Simulation summary

LiMnNiSi (F-43m)
functional: DFT-r2SCAN
largest atomic magnetic moment: 3.64 μ_B
saturation magnetization: 1.00 T
magnitude of the spin polarisation P at the Fermi energy: 100 %
magnetic energy difference ΔE = E_other − EFM (lowest-energy other order): 245.1 meV per magnetic atom

Fe7Be2 (R-3)
functional: DFT-r2SCAN
largest atomic magnetic moment: 2.71 μ_B
saturation magnetization: 1.99 T
magnitude of the spin polarisation P at the Fermi energy: 32 %
magnetic energy difference ΔE = E_other − EFM (lowest-energy other order): 140 meV per magnetic atom

vanadium monoxide (Cmcm)
functional: r2SCAN+U
largest atomic magnetic moment: 2.15 μ_B
saturation magnetization: 0.00 T
magnetic energy difference ΔE = E_other − EFM (lowest-energy other order): -423.3 meV per magnetic atom

AuIrF7 (Imma)
functional: DFT-PBE
largest atomic magnetic moment: 1.03 μ_B
saturation magnetization: 0.00 T
magnetic energy difference ΔE = E_other − EFM (lowest-energy other order): -17 meV per magnetic atom

CrVBr4 (C2/c)
functional: r2SCAN+U
largest atomic magnetic moment: 3.58 μ_B
saturation magnetization: 0.00 T
magnetic energy difference ΔE = E_other − EFM (lowest-energy other order): -6.7 meV per magnetic atom

AgV3S6 (P31m)
functional: DFT-PBEsol
remark: the magnetic order is undecided
largest atomic magnetic moment: 0.52 μ_B
saturation magnetization: 0.00 T
magnitude of the spin polarisation P at the Fermi energy: 0.0 %
magnetic energy difference ΔE = E_other − EFM (lowest-energy other order): -2 meV per magnetic atom

Ni2Rh (Immm)
functional: DFT-PBE
largest atomic magnetic moment: 0.82 μ_B
saturation magnetization: 0.75 T
magnitude of the spin polarisation P at the Fermi energy: 50 %
magnetic energy difference ΔE = E_other − EFM (lowest-energy other order): 41 meV per magnetic atom

hexagonal Laves phase FeBe2
functional: DFT-PBE
largest atomic magnetic moment: 1.94 μ_B
saturation magnetization: 0.82 T
magnitude of the spin polarisation P at the Fermi energy: 10 %
magnetic energy difference ΔE = E_other − EFM (lowest-energy other order): 94 meV per magnetic atom
measured: saturation moment per atom 0.65 μB (magnetization)

K5Co2Fe3O10 (I-42d)
functional: r2SCAN+U
largest atomic magnetic moment: 3.67 μ_B
saturation magnetization: 0.00 T
magnetic energy difference ΔE = E_other − EFM (lowest-energy other order): -310 meV per magnetic atom

Cs2CuO2 (P42/mbc)
functional: DFT-r2SCAN
largest atomic magnetic moment: 0.58 μ_B
saturation magnetization: 0.00 T
magnetic energy difference ΔE = E_other − EFM (lowest-energy other order): -7 meV per magnetic atom

orthorhombic lithium vanadyl phosphate
functional: r2SCAN+U
largest atomic magnetic moment: 0.73 μ_B
saturation magnetization: 0.00 T
magnetic energy difference ΔE = E_other − EFM (lowest-energy other order): -2 meV per magnetic atom

Ac2CoMnO6 (C2/m)
functional: PBE+U
largest atomic magnetic moment: 2.97 μ_B
saturation magnetization: 0.55 T
magnetic energy difference ΔE = E_other − EFM (lowest-energy other order): 41 meV per magnetic atom

CsEuZnO3 (Cmcm)
functional: DFT-r2SCAN
remark: the magnetic order is undecided
largest atomic magnetic moment: 6.00 μ_B
saturation magnetization: 0.62 T
magnetic energy difference ΔE = E_other − EFM (lowest-energy other order): 0.0 meV per magnetic atom

K2La2MnTe5 (Cm)
functional: DFT-r2SCAN
largest atomic magnetic moment: 4.49 μ_B
saturation magnetization: 0.00 T
magnetic energy difference ΔE = E_other − EFM (lowest-energy other order): -45 meV per magnetic atom

KNaNi2O4 (Cm)
functional: r2SCAN+U
largest atomic magnetic moment: 1.01 μ_B
saturation magnetization: 0.00 T
magnetic energy difference ΔE = E_other − EFM (lowest-energy other order): -5 meV per magnetic atom

Li3Y3FeSb2 (P-62m)
functional: DFT-PBE
largest atomic magnetic moment: 2.34 μ_B
saturation magnetization: 0.00 T
magnitude of the spin polarisation P at the Fermi energy: 0.0 %
magnetic energy difference ΔE = E_other − EFM (lowest-energy other order): -10 meV per magnetic atom